Within HSE, SiO₂ [P2₁2₁2₁, No. 19] is found to have a calculated least direct gap of 7.50 eV. As measured, SiO2 (P42/mnm) has an optical gap of 8.75 eV (single crystal, 290 K, optical absorption threshold). Within r2SCANh, KAg₁₁Hg₆Ge₆S₂₄ [P1, No. 1] (NM calculation) is found to have a formation energy of -0.37 eV/atom. Ag₈MnIn₇Te₁₂Se₃I [P1, No. 1] was studied in r2SCAN+rVV10, where its density equals 5.83 g/cm³, its energy above competing phases equals 32 meV/atom and its cohesive energy equals 3.07 eV/atom. Cu₂GeTeSe₂ [Imm2, No. 44] was studied in r²SCAN, where its density equals 5.79 g/cm³, its energy above competing phases equals 11 meV/atom, its cohesive energy equals 3.40 eV/atom and its states at Fermi level equals 0.03 per eV per atom. KSc2Zr2C3Cl2 [R-3m] was studied in r2SCAN+rVV10, where its formation energy equals -1.40 eV/atom. Within r²SCAN, Ca₈Gd₁₅CuO₃₂ [C2/m, No. 12] is found to have a volume of 16.2 Å³/atom. Within r²SCAN, La7PdTa7MoO32 [P1] is found to have a magnetic moment of 0.00 μB/atom. Y11GaW12O48 [Cm] was studied in r2SCAN+U (remark: the magnetic order is undecided), where its largest atomic moment equals 0.43 μB, its magnetisation equals 0.15 T and its lead of parallel spins over the best other order equals 0.0 meV per magnetic atom. Pt₂AgAu₃(011) surface [Cmcm, No. 63] was studied in r2SCAN+rVV10, where its surface energy equals 1.63 J/m2. RbK₂VSe₃S [Pnma, No. 62] was studied in r2SCAN+rVV10, where its bulk modulus equals 21 GPa. Within r2SCAN+rVV10, LiTlI₄ [I4̄, No. 82] is found to have a volume of 39.9 Å³/atom. Within RPBE, TmZrGa₄(001) surface [I4̄m2, No. 119] (remark: on the Tm side of (001), next to Ga and Tm) is found to have a barrier to splitting gaseous N2 in RPBE of 0.34 eV, a barrier to splitting adsorbed N2 in RPBE of 0.63 eV, a transition-state energy for splitting N2 in RPBE of 0.34 eV and an energy of N2's fragments side by side in RPBE of -1.58 eV. RbMgSb [P4/nmm] (gap: HSE06, wavelength: 589, thickness: 500) was studied in r²SCAN, where its calculated Kane energy of the transition across the least direct gap equals 0.00 eV. KBaGaTeO₆ [F4̄3m, No. 216] was studied in HSE, where its calculated band gap equals 1.20 eV. Within r²SCAN, ZrGe(210) surface [Pnma, No. 62] is found to have a work function of 4.12 eV. Within r²SCAN, HgS [Pm3̄n, No. 223] is found to have a volume of 32.3 Å³/atom. Experimentally, HgS (F-43m) has a volume of 25.05 Å³/atom (diffraction).